Computed values

In the lab, Cu3PS4 (Pmn21) shows a = 7.282, b = 6.339, c = 6.075 Å (diffraction, on the paper's own axes). Calculations on enargite-type copper thiophosphate with PBE yield a lattice constant a of 7.290 Å, a lattice constant b of 6.351 Å and a lattice constant c of 6.087 Å.
With PBE, we obtain for tetragonal RbNiFeAs₂ (I-4m2) a lattice constant a of 3.817 Å, a lattice constant c of 14.48 Å, a density of 5.507 g/cm³, a mean distance to the nearest neighbour of 2.574 Å and a shortest distance between two atoms of 2.335 Å.
Calculations on a Sn_Al center in trigonal ordered Ga₀.₇₅Al₀.₂₅As (P3m1) (1 in 4) with PBE yield a lattice constant a of 4.107 Å, a lattice constant c of 13.38 Å, a mean distance from the doped site to its 4 nearest neighbours of 2.666 Å and a change in volume per atom of 2.295 %.
Calculations on rhombohedral InGa₂AlO₆ (R3) with r2SCAN yield a lattice constant a of 5.072 Å and a lattice constant c of 13.65 Å.
Calculations on monoclinic ordered GeS₀.₅Se₀.₅ (P2₁/m) with rev-vdW-DF2 yield a lattice constant a of 4.356 Å, a lattice constant b of 3.789 Å, a lattice constant c of 10.75 Å and a β of the conventional cell of 90.63 °.
Calculations on Al substituting for Ge in GeSb2Te4 (R-3m) (1 in 4) with r2SCAN yield a lattice constant a of 4.288 Å, a lattice constant c of 39.30 Å, a mean distance from the doped site to its 6 nearest neighbours of 2.862 Å and a change in volume per atom of 0.606 %.
With PBE+D3(BJ), we obtain for hexagonal TaW₂HfSe₈ (P-6m2) a lattice constant a of 3.399 Å and a lattice constant c of 25.43 Å.
Calculations on N substituting for O (site 10 of 10) in Ta3VO10 (Pm) (5% N) with PBEsol yield a lattice constant a of 3.891 Å, a lattice constant b of 3.784 Å, a lattice constant c of 12.72 Å, a mean distance from the doped site to its 2 nearest neighbours of 1.984 Å and a change in volume per atom of 0.374 %.
With PBE+D3(BJ), we obtain for Hg substituting for In in InGa3Se3S (P3m1) (1 in 4) a lattice constant a of 3.787 Å, a lattice constant c of 15.80 Å, a mean distance from the doped site to its 4 nearest neighbours of 2.658 Å and a change in volume per atom of -1.213 %.
Calculations on TiHfCN (R3m) with r2SCAN yield a lattice constant a of 3.143 Å and a lattice constant c of 15.37 Å.
Calculations on a N_C center in monoclinic Si₂CO₆ (C2) (1 in 4) with LDA yield a lattice constant a of 7.620 Å, a lattice constant b of 4.816 Å, a lattice constant c of 4.985 Å, a mean distance from the doped site to its 4 nearest neighbours of 1.540 Å and a change in volume per atom of 1.786 %.
With PBEsol, we obtain for a Si_P center in rhombohedral K₄ZnP₂ (R-3m) (1 in 8) a lattice constant a of 5.601 Å, a lattice constant c of 26.16 Å, a mean distance from the doped site to its nearest neighbour of 2.290 Å and a change in volume per atom of 1.638 %.
When Cu2Sb (P4/nmm) is measured, a = 4, c = 6.103 Å (C38 type, tetragonal, X-ray diffraction). With r2SCAN, we obtain for cuprostibite (dicopper antimonide) a lattice constant a of 4.000 Å and a lattice constant c of 6.061 Å.
With PBE, we obtain for a Cu_Fe center in orthorhombic FeCo₃B₂ (Fmm2) (1 in 6) a lattice constant a of 4.223 Å, a lattice constant b of 7.135 Å, a lattice constant c of 7.025 Å, a mean distance from the doped site to its 15 nearest neighbours of 2.491 Å and a change in volume per atom of 0.063 %.
Calculations on rhombohedral LiBiSe₂ (R-3m) with PBE yield a lattice constant a of 4.138 Å and a lattice constant c of 19.85 Å.
Calculations on monoclinic ordered Ga₀.₇₅Al₀.₂₅N (Cm) with r2SCAN yield a lattice constant a of 21.29 Å, a lattice constant b of 3.167 Å, a lattice constant c of 5.485 Å and a β of the conventional cell of 104.9 °.